In2AgAu6 (P4_2/mnm), (100) surface plane, 8.9 Å slab by GGA-PBEsol -> average nearest-neighbor distance ⟨d_NN⟩ 2.801 Å, film thickness measured between the outermost atomic centers 7.611 Å, min. internuclear distance 2.769 Å
GaPd2Sr2 (C2/c), (010) surface plane, 11.9 Å slab by r2SCAN meta-GGA -> DOS near E_F (about ±0.2 eV) 0.522 states/eV per atom
Ga6PAs5 (C2), (100) surface plane, 17.9 Å slab by GGA-PBEsol -> specific surface energy 0.70 J/m²
Rb2SiH5F (I4mm), neutral fluorine vacancy, calculated in a cell of 36 atoms by AM05 -> net spin magnetization integrated over the cell 1 μ_B, highest spin magnetic moment among all atomic sites 0.032 μ_B
Sr2PdO4 (Pbam), (010) surface, 4.9 Å film by HSE06 hybrid DFT -> calculated E_g 2.21 eV
Sn3Pt12Sc (P4/mmm) by rMS-RPBEl -> DOS near E_F (about ±0.4 eV) 0.419 states/eV per atom
hafnium disulfide (HfS2), substitutional titanium impurity at the hafnium site in a sheet, dopant: Ti, 11.1% by sX-LDA -> ionization potential 6.80 eV
Al2YLa (P4/mmm), (110) surface plane, 10.3 Å slab by r2SCAN+rVV10 -> DOS near E_F (about ±0.2 eV) 0.552 states/eV per atom
GaZn2Ti3 (P4/mmm), (110) surface plane, 7.9 Å slab by r2SCAN meta-GGA -> specific surface energy 1.79 J/m²
BaSb2B2O7 (R32) by GGA-PBEsol -> calculated maximum gap around the Fermi energy 2.391 eV, calculated HOMO-LUMO gap 2.391 eV
NiScMg (Cmcm), (001) surface plane, 7.5 Å slab by HSE06 hybrid DFT (remark: doubtful: it includes the strain energy of another functional's geometry) -> specific surface energy 1.31 J/m²
La2H4BrCl (P2/m) by r2SCAN+D3(BJ) -> directional harmonic mean hole mass ⟨1/m_h*⟩⁻¹ 0.533 m_0, energy of mixing ΔE_mix (reference states: LaH2Br and LaH2Cl, both in space group R-3m) 0.468 meV per atom
In6La5Sr (Immm), (001) surface plane, 8.3 Å slab by N12 -> work function φ 2.92 eV
GdNbO4 (C2/c) by r2SCAN0 -> calculated maximum gap around the Fermi energy 6.139 eV, calculated HOMO-LUMO gap 6.139 eV, highest spin magnetic moment among all atomic sites 6.960 μ_B [experimental value: optical gap 4.93 eV (from a fit that allows for excitons, at an unstated temperature, by diffuse reflectance, on a powder)]
chalcopyrite silver aluminum selenide (I-42d) by HSE06 hybrid DFT -> calculated E_g 2.33 eV [experimental value: band gap 2.5 eV]
SbSeCl (C2/m), isolated sheet, 2 monolayers by HSE06+D3 -> cleaving energy 0.20 J/m²
HfSb (P2_13) by HSE06 hybrid DFT -> formation energy from the elements -0.67 eV per atom
matlockite-type yttrium oxychloride, (100) surface plane, 9.7 Å slab by DFT-LDA (remark: doubtful: it includes the strain energy of another functional's geometry) -> specific surface energy 1.01 J/m²
Al3Rh2Ti (P4/mmm) by GGA-PBEsol -> DOS near E_F (about ±0.2 eV) 0.411 states/eV per atom, isotropic shear modulus μ (Hill approximation) 90.84 GPa, Young's modulus (Voigt–Reuss–Hill average) 230.4 GPa, elastic stiffness coefficient c11 293.5 GPa, elastic stiffness coefficient c12 92.52 GPa, elastic stiffness coefficient c13 131.2 GPa
Al8MoW2 (C2/m), substitutional cadmium impurity at the aluminum site (next to 7 Al and 5 W), substituted fraction x = 1/24 by GGA-PBEsol -> substitutional energy 1.74 eV
PdZn3 (I4/mmm), (100) surface, 3.8 Å film by GGA-PBEsol -> work function φ 4.23 eV
LaPtRhGe2 (P4/nmm), (100) surface, 8.5 Å film by r2SCAN+SOC -> DOS near E_F (about ±0.2 eV) 0.609 states/eV per atom
MoTiSe4 (Cm) by r2SCAN+D3(BJ) -> DOS near E_F (about ±0.2 eV) 0.545 states/eV per atom
CrIr5, (10-10) film, about 12 Å thick ({11-20} on the underlying hexagonal axes), with Rh for the outermost Ir by HSE12s -> work function φ 4.05 eV